Computed values

Crystal, Space group, System, Method, Remark, Result, observed
TiNiSi2(1 0 0) surface, Pmn2_1, d_slab = 9.5 Å, r2SCAN meta-GGA, -, density of states within about 0.2 eV of the Fermi energy 0.445 states/eV per atom, -
Fe3CoNi8, P2/m, -, DFT-LDA, -, unit-cell edge length a 4.880 Å; lattice parameter b 3.433 Å; c-axis length 7.693 Å, -
WRuO4, Cmmm, -, PW91, -, computed band gap Eg 0.0 eV, -
ScTaO4, C2/c, -, DFT (PBE), -, average nearest-neighbor distance around Ta (CN = 4) 1.924 Å, -
zinc-blende SnC, F-43m, "(110) surface, 5.4 Å film, hydrogen-capped", WC, -, IP 4.7 eV, -
orthorhombic PtSi(0 1 0) surface, -, d_slab = 9.0 Å, DFT (PBEsol), -, average nearest-neighbor distance ⟨dNN⟩ 2.379 Å; vertical distance between the film's topmost and bottommost nuclei 7.187 Å; min. internuclear distance 2.336 Å, -
SiO2, C222_1, -, r2SCAN meta-GGA, doubtful: it includes the strain energy of another functional's geometry, formation energy from the elements -3.0 eV atom⁻¹, "SiO2 (P3121): formation enthalpy = -910.9 kJ/mol (298 K, Kubaschewski thermochemical tables)"
cuprite (Cu2O), -, "(1 1 1) surface plane, d_slab = 5.0 Å", vdW-DF-cx, -, "computed direct gap Eg,dir 0.769 eV", "bulk Cu2O (cuprite, Pn-3m): band gap = 2.1 eV"